Simulation summary

Q: What does HSE06 give for ordered Cd0.25Mg0.75S (I-42m, no. 121)?
A: The volume is 23 Å³ per atom.

Task: estimate the r2SCAN result for AuBa2S2Br (R-3m, no. 166).
Answer: formation energy -1.8 eV per atom

Q: What does MACE-MPA-0 (machine-learned potential) give for AuCu2Ag5 (Amm2, no. 38)?
A: The transverse speed of sound in a polycrystal is 1.542 km/s and the elastic Debye temperature is 202.8 K.

Task: estimate the optB88-vdW result for Mn2Ge (P63/mmc, no. 194) (AFM stacking of FM (11-20) layers).
Answer: density of states within about 0.4 eV of the Fermi level 0.967 states/eV per atom, largest spin moment on one atom 2.521 μB and energy relative to the ferromagnetic start 0.21 meV per Mn atom

Q: What does HSE12s+SOC give for Al2Ir3Ta (P4/mmm, no. 123)?
A: The density of states within about 0.2 eV of the Fermi level is 0.237 states/eV per atom.

Q: What does PBEsol+DMFT give for K2MnCl4Br2 (I4/mmm) (+2.4% uniaxial strain along [001], other dimensions held)?
A: The largest lasting moment of a d shell in the paramagnet is 3.262 μB and the largest instantaneous moment of a d shell is 3.474 μB.

As measured, unstrained RuSrO3 (Pnma) has an ordered moment of 1.4 μB (for Ru, neutron powder diffraction).
Task: estimate the r2SCAN result for RuSrO3 (Imma, no. 74) (+2% biaxial strain in (010), no Poisson relaxation).
Answer: density of states within about 0.2 eV of the Fermi level 0.273 states/eV per atom, spin polarisation near the Fermi level -89.89 %, largest spin moment on one atom 1.440 μB, energy relative to the unstrained cell 12.55 meV/atom and mean in-plane stress, positive in tension 8.283 GPa

Task: estimate the PET-OMat-S (machine-learned potential) result for GaNiIrMg (F-43m, no. 216).
Answer: volume 14 Å³ per atom

Q: What does PBEsol give for Ga2CuTe4 (I-42m, no. 121) (initial structure: I-42m)?
A: The elastic Debye temperature is 179.8 K.

Task: estimate the r2SCAN result for Ga2BNAs2 (P3m1, no. 156).
Answer: volume 16 Å³ per atom

Q: What does TASK give for Cd2TeSO8 (P-4m2)?
A: The computed band gap is 3.9 eV.

As measured, unstrained IrCr3 (Pm-3n) has a volume of 12.85 Å³/atom (diffraction).
Q: What does r2SCAN+rVV10 give for A15 IrCr3 (ε_biax = -1.5% in the (001) plane)?
A: The volume is 12 Å³ per atom.